| Formula | Symmetry | System | Method | Remark | Result | expt. |
|---|---|---|---|---|---|---|
| Hf2ZrS6 | P-3m1 | - | PBE+D3(BJ) | - | theoretical Eg^dir 1.461 eV | - |
| ZrGeSi2O8 | C2 | 50% unlike-species pairs, C2 ordering | DFT (PBEsol) | - | formation energy -2.64 eV atom⁻¹ | - |
| gamma-phosphorus(V) nitride | - | (001) in-plane biaxial strain of -2.4% | DFT-LDA | - | lattice parameter along the a axis 2.547 angstrom; lattice constant b 12.50 angstrom; lattice constant c 4.392 angstrom; mass per unit volume 3.871 g/cm^3; average nearest-neighbour interatomic distance 1.655 angstrom; shortest center-to-vertex distance in the N coordination polyhedron 1.566 angstrom | P3N5 (Imm2): a = 2.613 Å (powder XRD, on the paper's own axes); unstrained P3N5 (γ, Imm2): density 3.65 g/cm³ |
| MnCu3 | Cmmm | under uniaxial strain of -1.5% in the [010] direction | DFT (PBEsol) | not the ground state | volume per atom 11.9 A^3/atom | - |